At the HISS level, ZrMnIrGe (F-43m) shows a volume of 14.7 Å³/atom. According to MS0, AgI3 (R-3m) (pressure: 1.5 GPa) has a volume of 37.0 Å³/atom. At the PET-OMat-S (machine-learned potential) level, bcc Y (pressure: 2 GPa) shows a volume of 31.0 Å³/atom. Measurements on Y (P63/mmc) at ambient pressure find a volume of 33.18 Å³/atom (diffraction). According to DFT-LDA, BeS (P-3m1) has a volume of 15.0 Å³/atom. According to DFT-LDA, YGe2 (P6/mmm) has a volume of 20.7 Å³/atom. According to GGA-PBEsol, Ta8Ru (I4/mmm) has a volume of 17.1 Å³/atom. According to GGA-PBEsol, ScCrC2 (P4/nmm) has a volume of 10.2 Å³/atom. According to HSE06+D3(BJ), C15H7Cl2N4O2 (P2_1/c) (pressure: 1 GPa) has a volume of 10.8 Å³/atom. In the lab, C15H7Cl2N4O2 (P21/c) at ambient pressure shows a volume of 11.85 Å³/atom (293 K, diffraction). According to MACE-MPA-0 (machine-learned potential), CrOF2 (P4/mmm) (remark: not the ground state) has a volume of 13.8 Å³/atom. At the r²SCAN level, Sc3Cd2In (P4/mmm) (biaxially strained by +2.4% in the (100) plane) shows a volume of 22.4 Å³/atom. According to SevenNet-l3i5 (machine-learned potential), Ru3Si4 (C2/m) has a volume of 14.5 Å³/atom. At the B1WC level, Na2BePbP2 (P3m1) (biaxially strained by -1% in the (0001) plane) shows a volume of 21.2 Å³/atom. At the N12 level, TaNb3Co2Si4 (C2) shows a volume of 14.0 Å³/atom. At the DFT-LDA level, AuNi2Sn2 (Pmma) shows a volume of 16.0 Å³/atom. According to r2SCAN+D3(BJ), C2ClNO (P-1) has a volume of 16.9 Å³/atom. At the GGA-PBEsol level, VPO5 (P4_2/mbc) shows a volume of 13.1 Å³/atom. When VPO5 (Pnma) is measured, the volume is 11.87 Å³/atom (diffraction). According to rVV10, C12H14N4O2 (P2_1/c) (pressure: 1.5 GPa) has a volume of 8.0 Å³/atom. In the lab, C12H14N4O2 (P21/c) at ambient pressure shows a volume of 9.33 Å³/atom (288 K, diffraction). At the r²SCAN level, HfCr2N (Cmmm) shows a volume of 12.2 Å³/atom. According to MACE-MPA-0 (machine-learned potential), Ag2In2SnSb (R3m) has a volume of 26.3 Å³/atom. At the GGA-PBEsol level, La4O3 (I4/mmm) (biaxially strained by -1% in the (001) plane) shows a volume of 18.9 Å³/atom. At the GGA-PBEsol level, SnBi2O6 (P-31m) (at 7.5 GPa) shows a volume of 13.1 Å³/atom. At the PET-MAD-S 1.6 (machine-learned potential) level, ZnTiGa2 (P4/mmm) shows a volume of 14.9 Å³/atom. At the PET-MAD-S 1.6 (machine-learned potential) level, Zr5Cd2C3 (R-3m) shows a volume of 17.3 Å³/atom. At the GGA-PBEsol level, Zr3B4 (Immm) shows a volume of 11.8 Å³/atom. At the r²SCAN level, Cs2LiLuI6 (Fm-3m) shows a volume of 42.4 Å³/atom. According to AM05, Sn3Ge3Se5Te (P4mm) (+1.6% biaxial strain in the (001) plane) has a volume of 25.9 Å³/atom. According to HSE, CaIrO3-type ZnGeO3 has a volume of 9.3 Å³/atom. According to r²SCAN, HgSb2SeSCl2 (Cm) (biaxially strained by +2% in the (100) plane) has a volume of 29.6 Å³/atom. According to rVV10, C20H16 (P-1) (pressure: 4.5 GPa) (remark: doubtful: the cell isn't fully relaxed) has a volume of 7.6 Å³/atom. In the lab, C20H16 (P-1) at ambient pressure shows a volume of 9.36 Å³/atom (143 K, diffraction). According to HISS, CuInSe2 (R-3m) has a volume of 20.4 Å³/atom. When CuInSe2 (I-42d) is measured, the volume is 24.29 Å³/atom (diffraction). At the r²SCAN level, CoFeAs (F-43m) (remark: doubtful) shows a volume of 13.5 Å³/atom. At the r2SCAN+D3(BJ)-ATM level, C13H9BrN2O2S (P2_1/c) shows a volume of 10.9 Å³/atom. As measured, C13H9BrN2O2S (P21/c) has a volume of 11.37 Å³/atom (294 K, diffraction).